First-principles data

| crystal | space group | case | functional | remark | result | observed |
|---|---|---|---|---|---|---|
| 1T-SnSe2 | P-3m1 | -2.25% uniaxial strain along [1-100], other dimensions held | HSE06@PBE | - | calculated band gap 0.81 eV | unstrained SnSe2 (P-3m1): optical gap 1.21 eV (300 K, piezoreflectance) |
| Ca3Ti2SnO9 | Amm2 | - | DFT (PBE) | - | mass per unit volume 3.462 g/cm3; mean nearest-neighbour distance 1.989 Å; a 3.652 Å; b-axis lattice constant 11.83 Å; unit-cell parameter c 10.63 Å; average first-shell bond length around the Ca site 2.539 Å | - |
| Mo8N5 | #115 | - | r2SCAN meta-GGA | - | formation energy per atom -0.33 eV atom⁻¹ | - |
| Cu5W | #182 | - | EAM (force field) | - | cell volume per atom 12.5 Å3/atom | - |
| ordered Hg0.5Zn0.5S | #156 | - | PET-OMat-S (machine-learned potential) | without LO-TO splitting | top zone-centre optical mode 316 cm-1 | - |
| Mo3MnP4 | #187 | - | revPBE | - | net magnetic moment μ 0.08 Bohr magnetons per atom | - |
| AlGaPAs | #160 | under biaxial strain of +1% in the (11-20) plane | DFT-LDA | - | cell volume per atom 21.4 Å3/atom | - |
| InZn8Y2Na | #25 | - | vdW-DF-C09 | - | average DOS within approximately ±0.4 eV of the Fermi level 0.471 states/eV per atom | - |
| AlB3N2P2 | - | sheet, +3% biaxial strain in its plane | DFT (PBEsol) | doubtful | E_vac − E_VBM 5.69 eV | - |
| Cs2TlBiF6 | Fm-3m | - | DFT-LDA | - | cell volume per atom 21.6 Å3/atom | volume 23.01 Å³/atom (diffraction) |
| AlZr2 | #140 | with the lattice vectors of Zr2Fe | DFT (PBEsol) | - | average DOS within approximately ±0.2 eV of the Fermi level 0.953 states/eV per atom | - |
| AlGa3As3Sb | #8 | uniaxially strained by +1.6% along [001], zero transverse strain | GFN1-xTB (tight binding) | - | E(ε) − E(0) 1.892 meV per atom; longitudinal stress in uniaxial tension (+) or compression (−) 1.536 GPa | - |
| breithauptite (nickel antimonide) | - | +1% strain applied along the [0001] axis | LAK | - | calculated band gap 0.00 eV | - |
| titanium dihydride | #139 | with the lattice vectors of ZrH2 | DFT (PBEsol) | - | elastic modulus C13 14.24 GPa; elastic modulus C33 96.96 GPa; elastic modulus C44 23.18 GPa; Poisson's ratio νH in the Hill approximation 0.226; vL (polycrystal) 5.320 km/s; polycrystalline transverse sound velocity 3.167 km/s | - |
| PbTaGe2 | #115 | - | DFT (PBEsol) | - | formation energy per atom 0.71 eV atom⁻¹ | - |
| Ru2CaBaO6 | #123 | - | DFT (PBE) | - | cell volume per atom 12.6 Å3/atom | - |
| AlGaAsSb | #160 | - | DFT-LDA | doubtful | electron effective mass m* 0.10 m0 | - |
| Sc3In2AlN6 | C2/m | -1.5% biaxial strain in the (001) plane | DFT (PBE) | - | E(ε) − E(0) 7.015 meV per atom; mean in-plane stress (negative in compression) -6.376 GPa | - |
| ordered NiSi0.75Ge0.25 | #6 | under biaxial strain of -1.5% in the (001) plane | DFT (PBE) | - | longest Si–neighbour distance in the first coordination sphere 2.710 Å; out-of-plane strain ε⊥ for the (001) orientation 1.770 % | - |
| ordered Sc0.5Ga0.5N | #8 | - | SevenNet-0 (machine-learned potential) | - | formation energy per atom -1.05 eV atom⁻¹ | - |
| Cd6S5Se | #8 | under biaxial strain of +3% in the (001) plane | MACE-MPA-0 (machine-learned potential) | - | cell volume per atom 27.5 Å3/atom | - |
| WMo | Cmmm | - | DFT-LDA | - | average DOS within approximately ±0.2 eV of the Fermi level 0.554 states/eV per atom; mean Fermi speed 7.558 10⁵ m/s | - |
| NiMnF4 | #65 | with the lattice vectors of FeNiF4 | DFT (PBE) | - | net magnetic moment μ 1.15 Bohr magnetons per atom | - |
| magnesium manganite | #88 | - | r2SCAN meta-GGA | not the ground state | net magnetic moment μ 1.14 Bohr magnetons per atom | MgMn2O4 (phase not stated): saturation moment per atom 0.029 μB (4.2 K, approximate) |